Calculated properties

SnSi3Ge6 (Cm) by GFN1-xTB (tight binding) (remark: without LO-TO splitting) => top optical phonon 348 cm⁻¹
monoclinic In2La2Se5S (Cm, #8) by r2SCAN+D3(BJ) => lowest optical phonon at the zone centre (negative if imaginary) 32.60 cm⁻¹
trigonal PbSrTeO6 (P312, #149), +4.5% shear strain between [0001] and [11-20] by PBEsol (remark: without LO-TO splitting) => top optical phonon 653 cm⁻¹
LuScTi4Co6 (I4/mmm), at 5 GPa by r2SCAN => lattice constant a 4.254 Å, lattice constant c 18.41 Å, density 7.625 g/cm³, mean distance to the nearest neighbour 2.566 Å, shortest distance from Co to its first shell of neighbours 2.506 Å, longest distance from Co to its first shell of neighbours 3.008 Å
tetragonal ZnLaSi (P4/nmm, #129) by r2SCAN => volume 23.1 Å³ per atom
orthorhombic Cs3FrBr4 (Cmmm, #65), -2.25% biaxial strain in the (010) plane by r2SCAN => lattice constant a 10.17 Å, lattice constant b 14.79 Å, lattice constant c 5.085 Å, density 4.087 g/cm³, mean distance to the nearest neighbour 3.587 Å, shortest distance from Fr to its first shell of neighbours 3.628 Å
rhombohedral HgNa2Cs2As2 (R-3m, #166) by BLYP+D3(BJ) => lowest optical phonon at the zone centre (negative if imaginary) 26.91 cm⁻¹
La2YCu3O6 (C2/m) by MACE-MPA-0+D3(BJ) (machine-learned potential) => volume 17.2 Å³ per atom
monoclinic Cu2RbCsBrCl3 (Cm, #8) by HSE06 => calculated band gap 3.25 eV
Ti2Ge (I4/mcm) by HSE06 => volume 16.0 Å³ per atom
monoclinic CuYMgP2 (Cm, #8) by HSE06 => calculated band gap 0.88 eV
orthorhombic LaSrSi2 (Cmcm, #63) by r2SCAN => resistivity at 300 K 46.5 μΩ cm
orthorhombic AuRh (Fddd, #70) by HSE06 (remark: doubtful) => volume 15.7 Å³ per atom
ilmenite-type lithium metaniobate, +1% biaxial strain in the (11-20) plane by PBEsol => lowest optical phonon at the zone centre (negative if imaginary) 164.7 cm⁻¹
orthorhombic plumbous oxide (Imm2, #44), +1.6% biaxial strain in the (001) plane, other dimensions held by TPSS => energy relative to the unstrained cell 3.017 meV/atom, mean in-plane stress, positive in tension 1.661 GPa
ZnTiPt6 (P4/mmm) by PBEsol => volume 14.6 Å³ per atom
rhombohedral Cs4PI (R-3m, #166) by r2SCAN => energy of formation -0.83 eV per atom
MnFePt4Ni4 (P2/m) by r2SCAN (remark: not the ground state) => calculated band gap 0.00 eV
monoclinic strontium disulfide (C2/c, #15) by PBEsol => calculated band gap 1.19 eV [experiment: SrS2 (C2/c): band gap 2.47 eV (nanostructure, diffuse reflectance)]
tetragonal Ta4GeSi (I422, #97) by PBEsol => lowest optical phonon at the zone centre (negative if imaginary) 91.83 cm⁻¹, resistivity from phonons at 300 K (in the basal plane) 52.20 μΩ cm, resistivity from phonons at 300 K (along c) 34.95 μΩ cm, electron-phonon coupling constant λ 0.432, electrons' mean free path at 300 K 4.141 nm
Ga5P3Sb2 (R3m), +0.8% uniaxial strain along [11-20] by PBEsol => lattice constant c 49.56 Å, density 4.857 g/cm³, mean distance to the nearest neighbour 2.409 Å, shortest distance from Ga to its first shell of neighbours 2.344 Å, longest distance from Ga to its first shell of neighbours 2.641 Å, mean transverse strain -0.199 %
orthorhombic PtCuPd4Fe2 (Cmmm, #65) by EAM (force field) => volume 13.6 Å³ per atom
triclinic ZnK3F6 (P-1, #2), -3% biaxial strain in the (001) plane by PBEsol => lowest optical phonon at the zone centre (negative if imaginary) 49.12 cm⁻¹
orthorhombic GaInPAs (P222_1, #17) by PBEsol => transverse speed of sound in a polycrystal 2.691 km/s, elastic Debye temperature 309.4 K
rhombohedral Al2Ga3P2Sb3 (R3m, #160), +4.5% shear strain between [11-20] and [1-100] by HSE06 => calculated smallest direct gap 0.583 eV, energy relative to the unstrained cell 7.062 meV/atom, shear stress 1.984 GPa
monoclinic Ga2InAl2As5 (Cm, #8) by LDA => calculated smallest direct gap 0.531 eV
YInSe3 (Pnma) by LDA => energy of formation -1.17 eV per atom
cubic FeCrV2 (Fm-3m, #225) by r2SCAN+SOC => density of states within about 0.2 eV of the Fermi level 0.343 states/eV per atom
trigonal InGeCrF6 (P3, #143), on the lattice of InSnCrF6 by r2SCAN+rVV10 (remark: doubtful) => largest spin moment on one atom 2.517 μB
MgAcGeBr (R-3m), at 1 GPa by LDA => calculated band gap 0.78 eV
cubic IrZrSb (F-43m, #216), -2.4% biaxial strain in the (001) plane by r2SCAN => calculated band gap 1.56 eV [experiment: unstrained IrZrSb (F-43m): optical gap 1.9 eV (diffuse reflectance)]
InHI (Immm) by PBEsol (remark: doubtful) => lattice constant c 15.13 Å